Compound; Symmetry; Case; Method; Remark; Result; experiment
MgZn2S2Te; Imm2; -0.8% uniaxial strain along [100]; r²SCAN; -; "lattice parameter along the a axis 4.000 Å; lattice constant b 4.082 Å; lattice parameter c 17.22 Å; ρ_calc 4.097 g cm⁻³; avg. NN distance rNN 2.426 Å; shortest S–neighbor distance in the first coordination shell 2.376 Å"; -
WPdCo; Cmcm; -; r²SCAN; -; calculated band-gap energy 0.00 eV; -
KAgTl2O2; Cm; on the lattice of KNaTl2O2; PBEsol; doubtful; ε(0) 16.9; -
Ti3FeAl4; P4/mmm; -; r²SCAN; -; atomic volume 14.9 A^3/atom; -
AgZn2AlO4; I-42m; -; r2SCAN+D4; -; atomic volume 12.0 A^3/atom; -
BaSr5SPo3Te2; Cm; -; r²SCAN; -; hole conductivity effective mass (directional harmonic mean) 0.388 m_0; -
In3Ga2P2Sb3; C2; -1.6% biaxial strain in the (010) plane; PBEsol; -; "E_strain 3.716 meV per atom; ⟨σ∥⟩ (tension positive) -1.345 GPa"; -
FeB-type zirconium monogermanide; -; -; SevenNet-l3i5 (machine-learned potential); -; atomic volume 19.1 A^3/atom; -
Au2MgZn; P4/mmm; -; LAK; -; calculated band-gap energy 0.00 eV; -
Co4Ni4AsP3; I4mm; at 10 GPa; PET-OMAD-S (machine-learned potential); -; atomic volume 10.7 A^3/atom; -
ZrGaCd2; I4/mmm; -; HSE06; without LO-TO splitting; highest phonon wavenumber at q = 0 (without LO–TO splitting) 193 1/cm; -
Ni2AuAg; Fm-3m; -; HSE06; doubtful; formation energy from the elements 0.27 eV per atom; -
Ca3In2As4; C2/m; -; r2SCAN+D3(BJ); -; hole conductivity effective mass (directional harmonic mean) 0.292 m_0; -
Mo4GaC2As; P-6m2; -; PBEsol; -; "DOS within ~0.2 eV of EF 0.592 states/eV per atom; G_VRH 82.73 GPa; Young's modulus (Voigt–Reuss–Hill average) 220.1 GPa; elastic modulus C11 323.2 GPa; elastic modulus C12 119.2 GPa; elastic modulus C13 184.9 GPa"; -
Li2BiAsO6; C2; -; PBEsol; -; Debye characteristic temperature from elastic data 363.9 K; -
Pb3CdSSe3; Imm2; +1% biaxial strain in the (001) plane; rVV10; -; frequency of the lowest Γ-point optical mode (negative values denote imaginary frequencies) 18.74 1/cm; -
Sc2RhZn; Fm-3m; -; PET-OMAD-S (machine-learned potential); -; "G_VRH 41.16 GPa; Young's modulus (Voigt–Reuss–Hill average) 110.0 GPa; elastic modulus C11 149.8 GPa; elastic modulus C12 92.34 GPa; elastic modulus C44 52.37 GPa; ν (Hill average) 0.336"; -
Pb3ZnS3Te; R3m; -; PBEsol; -; atomic volume 27.5 A^3/atom; -
Cd4PbS5; R3m; on the lattice of Cd4HgS5; HSE06; -; calculated lowest direct band-gap energy E_dir 2.278 eV; -
LiBeP; F-43m; -; r²SCAN; -; atomic volume 12.9 A^3/atom; LiBeP (P4/nmm): volume 13.15 Å³/atom (diffraction)
PbGe9Si2; P3m1; -; PET-MAD-S 1.6 (machine-learned potential); -; B0 61 GPa; -
Li5PS; P4/mmm; +1.6% uniaxial strain along [001], other dimensions held; r2SCAN+D3(BJ)-ATM; -; "E_strain 0.845 meV per atom; uniaxial stress (tension positive) 1.217 GPa"; -
Sr6Bi3I2Br; C2/m; -; PBEsol; -; "hole conductivity effective mass (directional harmonic mean) 0.316 m_0; G_VRH 13.16 GPa; Young's modulus (Voigt–Reuss–Hill average) 33.13 GPa; highest Γ-point phonon frequency of the simulation cell 132.0 1/cm; energy of mixing ΔE_mix (reference states: Sr2BiI and Sr2BiBr, both in space group R-3m) 3.858 meV per atom; ν (Hill average) 0.259"; -
SrLaAuSTe2; Cmcm; -0.8% biaxial strain in the (001) plane; PET-OMat-S (machine-learned potential); -; atomic volume 29.2 A^3/atom; -